Crystal	Space group	experiment	Functional	Atomic volume [Å3/atom]
elpasolite Cs₂NaUCl₆	-	-	PET-OMat-S+D3(BJ) (machine-learned potential)	32.4
HgSe	Pnma	HgSe (F-43m): volume = 28.07 Å³/atom (diffraction)	rev-vdW-DF2	27.2
Al4PSb3	Cm	-	GGA-PBEsol	26.8
NaSmTe₂	R3̄m	-	GGA-PBEsol	32.0